Calculated properties

YBCO (Ba2YCu3O7) was studied in rev-vdW-DF2, where its K_0 equals 123 GPa. In experiments on Ba2YCu3O7 (Pmmm), the bulk modulus is 114.8 GPa (single crystal, high-pressure X-ray diffraction). Tl (P6_3/mmc) was studied in RPBE, where its K_0 equals 20 GPa. Experimentally, it has a bulk modulus of 35.9 GPa (hcp). Within vdW-DF2, BiCuOSe (P4/nmm) is found to have a K_0 of 60 GPa. As measured, it has a bulk modulus of 83 GPa (powder, synchrotron XRD in diamond anvil cell). Within r2SCAN+D4, Mn5Si3-type Si3Ti5 is found to have a K_0 of 150 GPa. As measured, Si3Ti5 (P63/mcm) has a bulk modulus of 140 GPa (single crystal, Hill average of elastic constants measured by resonance).